Calculated properties

Task: estimate the r2SCAN meta-GGA result for triclinic Hf15SiO32 (space group P1).
Answer: formation energy -3.69 eV/atom

Task: estimate the r2SCAN meta-GGA result for a (2 1 0) slab of orthorhombic hafnium iridium silicide (HfIrSi) (space group Pnma).
Answer: surface energy 2.20 J/m2

Q: What does r2SCAN meta-GGA give for trigonal zirconium titanium carbide (ZrTi2C3) (space group P-3m1)?
A: The shear modulus is 178 GPa and the Young's modulus is 431 GPa.

Task: estimate the HSE06 hybrid DFT result for HgB4O7 (space group Pmn21).
Answer: formation energy -2.10 eV/atom

Task: estimate the r2SCAN meta-GGA result for HfGe (space group Fm-3m).
Answer: net magnetic moment 0.00 μB/atom

Task: estimate the HSE06 hybrid DFT result for HfAsS (space group Immm).
Answer: theoretical band gap 0.00 eV

Task: estimate the a search for hops corrected in HSE06 (with a learned potential, which alone relaxed some or all structures) result for calcium-ferrite-type CaGa2O4 (space group Pnma) (ion: Cu, by: interstitial, directions: 1).
Answer: migration barrier for interstitial Cu along the easiest path, by HSE06 0.42 eV

Q: What does r2SCAN meta-GGA give for a (0 1 1) slab of orthorhombic TaSn2 intermetallic (space group Fddd)?
A: The work function is 4.20 eV.

Q: What does HSE06 hybrid DFT give for rhombohedral bismuth tin selenide (Bi2Sn3Se6) (space group R-3m)?
A: The theoretical least direct gap is 0.43 eV and the theoretical band gap with spin-orbit coupling is 0.05 eV.

Q: What does r2SCAN meta-GGA give for tetragonal copper zinc oxide (Cu2ZnO4) (space group I41/amd)?
A: The density is 5.57 g/cm³, the energy above competing phases is 36 meV/atom and the cohesive energy is 3.84 eV/atom.

Task: estimate the r2SCAN+rVV10 result for a (11-21) slab of hexagonal thorium iridium silicide (ThIr3Si2) (space group P6/mmm).
Answer: work function 4.41 eV

Task: estimate the HSE06 hybrid DFT result for orthorhombic calcium tin nitride (CaSnN2) (space group Pna21).
Answer: theoretical band gap 2.49 eV
When CaSnN2 (R-3m) is measured, the band gap is 2.3 eV (UV-vis diffuse reflectance).

Q: What does r2SCAN+D4 give for a (10-15) slab of trigonal ordered MoTe0.5Se1.5 (space group P3m1) (remark: may be polar)?
A: The surface energy is 0.95 J/m2.

Q: What does r2SCAN+rVV10 give for a (1 1 2) slab of tetragonal CaTl2Bi intermetallic (space group P4/mmm)?
A: The surface energy is 0.56 J/m2.

Task: estimate the r2SCAN meta-GGA result for tetragonal calcium magnesium silicide (CaMg2Si2) (space group P4/mmm) (elements: metals).
Answer: energy of the cheapest swap of two unlike atoms 1.91 eV

Task: estimate the r2SCAN+U result for Zn7Fe4Sn(PO4)8 (space group P1) (remark: the magnetic order is undecided).
Answer: net magnetic moment 0.31 μB/atom

Task: estimate the r2SCAN+rVV10 result for Nb5B6 (space group Cmmm).
Answer: elongation of the equilibrium shape 1.02, flatness of the equilibrium shape 1.04, mean surface energy of the equilibrium shape 3.43 J/m², formation energy of a 5 nm particle -0.568 eV per atom and sphericity of the equilibrium shape 0.95

Q: What does DFT-LDA give for tsumoite (BiTe)?
A: The formation energy is -0.18 eV/atom.
In the lab, it shows a formation enthalpy of -34 kJ/mol (298 K, EMF of concentration cells).

Task: estimate the r2SCAN+U result for tetragonal Mn16O3SF24 (space group I-42m).
Answer: density 4.29 g/cm³ and energy above competing phases 21 meV/atom

Task: estimate the r2SCAN+rVV10 result for a (1 0 2) slab of tetragonal thallium copper telluride (TlCuTe) (space group P4/nmm) (remark: perhaps lowered by a distortion).
Answer: surface energy 0.25 J/m2

Q: What does r2SCAN meta-GGA give for orthorhombic calcium bismuth niobium oxide (CaBi2Nb2O9) (space group Cmc21)?
A: The depth of the self-trapped hole's level is 1.23 eV and the hole self-trapping energy is 0.45 eV.

Q: What does r2SCAN meta-GGA give for interstitial Se in Nb3C (space group Pmmn)?
A: The change of the cell's net moment with one Se atom added is 0.00 μB.

Q: What does RPBE give for a (1 1 2) slab of tetragonal HoZrPt6 intermetallic (space group P4/mmm)?
A: The adsorption energy of O by RPBE is 0.10 eV, the adsorption energy of OH by RPBE is -0.59 eV and the adsorption energy of O less that of OH by RPBE is 0.69 eV.

Q: What does r2SCAN meta-GGA give for Sc4Sb3Se (space group Cmmm)?
A: The density is 5.35 g/cm³, the energy above competing phases is 15 meV/atom, the cohesive energy is 4.58 eV/atom and the states at Fermi level is 0.29 per eV per atom.

Task: estimate the r2SCAN meta-GGA result for orthorhombic TaCo6Al5 intermetallic (space group Cmmm).
Answer: spin polarisation of the current, negative for the minority spin 0.00 %, lowest plasma frequency of any direction 1.73 eV, highest plasma frequency of any direction 4.65 eV, resistivity times mean free path 16.6 10⁻¹⁶ Ω m², resistivity times mean free path, along the best axis 11.7 10⁻¹⁶ Ω m² and resistivity times mean free path, along the worst axis 63.5 10⁻¹⁶ Ω m²

Task: estimate the HSE06 hybrid DFT result for triclinic KSb2Se4 (space group P-1).
Answer: theoretical least direct gap 2.01 eV and theoretical band gap with spin-orbit coupling 1.60 eV

Task: estimate the RPBE result for a (0 1 1) slab of monoclinic cobalt nickel silicide (CoNi3Si4) (space group Pm).
Answer: adsorption energy of H by RPBE -0.51 eV

Q: What does r2SCAN+DMFT at 600 K with a fixed double counting, paramagnetic give for Fe5Ga3Si2 (space group Cmcm) (double counting: fixed, kelvin: 600)?
A: The paramagnet's gap by DMFT is 0.0 eV.

Task: estimate the r2SCAN+rVV10 result for Cu2SiTe3 (space group Imm2).
Answer: shear modulus 28 GPa and Young's modulus 72 GPa

Task: estimate the r2SCAN meta-GGA result for a (20-21) slab of hexagonal Zr2V3Ru intermetallic (space group P63/mmc).
Answer: surface energy 2.43 J/m2

Task: estimate the r2SCAN meta-GGA result for a (1 -1 1) slab of triclinic Ba8Sr7Bi8CdIn8O48 (space group P1) (remark: may be polar).
Answer: surface energy 1.07 J/m2

Task: estimate the r2SCAN meta-GGA result for tetragonal Mg2Ag5Sn intermetallic (space group P4/mmm).
Answer: shear modulus 24 GPa and Young's modulus 67 GPa